Computed values

Calculations on Li substituting for Mg (site 2 of 2) in Mg2ZnSn5O8 (Pmm2) (1 in 4) with MACE-MPA-0 (machine-learned potential) (remark: doubtful: it includes the strain energy of another functional's geometry) yield a substitution energy of 0.77 eV. With PET-OMat-S (machine-learned potential), we obtain for the (100) orthorhombic Yb-Co compound Yb3Co surface (No. 62) (7.1 Å slab) a surface energy of 1.02 J/m². With r2SCAN+D3(BJ), we obtain for monoclinic HgC4N2H4Br2 (No. 12) a lattice constant a of 12.27 Å, a lattice constant b of 7.715 Å and a lattice constant c of 3.923 Å. With vdW-DF2, we obtain for the (100) surface of ScCo2BSi (I4mm) (3.6 Å film) a density of states within about 0.2 eV of the Fermi level of 0.564 states/eV per atom. With DFT (PBEsol), we obtain for Mo_U in tetragonal USbTe (No. 129) (1 out of 8) a lattice constant a of 4.216 Å, a lattice constant c of 8.814 Å, a mean distance from the doped site to its 9 nearest neighbours of 3.059 Å and a change in volume per atom of -1.590 %. With sX-LDA, we obtain for tetragonal Sn2Tl2Ca2LiNa (No. 115) (remark: doubtful: it includes the strain energy of another functional's geometry) an energy of mixing from NaCaTlSn and LiCaTlSn in the F-43m structure of -1.988 meV/atom. With DFT (r2SCAN), we obtain for γ-Ni31Si12 a lattice constant a of 6.596 Å and a lattice constant c of 12.16 Å. Experiment gives it a = 6.671 Å (trigonal P321, diffraction). With DFT (r2SCAN), we obtain for Ba2CaWO6 (Fm-3m) a formation energy of -3.07 eV per atom. With DFT (PBEsol), we obtain for the (010) monoclinic rubidium gallium phosphide RbGaP surface (No. 12) (7.9 Å slab) an ionization energy of 2.53 eV. Calculations on the (100) surface of La2Rh2Pd (P4/mbm) (11.0 Å film) with rev-vdW-DF2 (remark: doubtful: it includes the strain energy of another functional's geometry) yield a surface energy of 1.32 J/m². With HSEsol, we obtain for monoclinic Cs-Rb-Hg-Sn compound Cs3RbHg2Sn2 (No. 6) a calculated widest gap near the Fermi level of 0.689 eV and a calculated gap between filled and empty levels of 0.689 eV. Calculations on the (010) monoclinic TaSiC2 surface (No. 8) (6.5 Å slab) with r2SCAN+SOC yield a work function of 4.05 eV. Calculations on the (11-20) surface of Ca4Ag2InGa (R-3m) (13.0 Å film) with DFT (r2SCAN) yield a density of states within about 0.2 eV of the Fermi level of 0.602 states/eV per atom. With DFT (PBEsol), we obtain for the (11-20) surface of ZnInF6 (R-3) (5.3 Å film) a density of states within about 0.2 eV of the Fermi level of 1.149 states/eV per atom. Calculations on the (110) tetragonal Ir-Zn compound Ir4Zn5 surface (No. 139) (5.6 Å slab) with DFT (PBEsol) yield a calculated band gap of 0.00 eV. With DFT (PBEsol), we obtain for the (110) cubic W-Cr-Fe-Al compound WCrFeAl surface (No. 216) (4.1 Å slab) a work function of 4.77 eV.